DFT (r2SCAN) run on HfZr2C3 in C2/m finished: atomic volume = 12.9 Å^3/atom
DFT (r2SCAN) run on Ca4In3Si in Pmm2 finished: atomic volume = 29.1 Å^3/atom
DFT (r2SCAN) run on NaAg2AsS4 in I-42m finished: atomic volume = 23.6 Å^3/atom
DFT (r2SCAN) run on Ta3MnB7 in Cmcm finished: atomic volume = 9.0 Å^3/atom
r²SCAN+rVV10 run on Th2NBr3 in C2/m finished: atomic volume = 27.3 Å^3/atom
r²SCAN+U run on NiP2TeO8 in P21/m finished: atomic volume = 12.1 Å^3/atom
r²SCAN+rVV10 run on Rb5KTe3 in C2/c finished: atomic volume = 49.7 Å^3/atom
DFT (r2SCAN) run on YTiGe in P4/nmm finished: atomic volume = 21.1 Å^3/atom [measured: volume 20.85 Å³/atom (diffraction)]
DFT (r2SCAN) run on La3In4 in Immm finished: atomic volume = 31.9 Å^3/atom
DFT (r2SCAN) run on NaIr3B2 in P6/mmm finished: atomic volume = 13.0 Å^3/atom
DFT (r2SCAN) run on double perovskite Ca2LaRuO6 finished: atomic volume = 13.6 Å^3/atom
DFT (r2SCAN) run on HfZr2TiN in P4/mmm finished: atomic volume = 18.1 Å^3/atom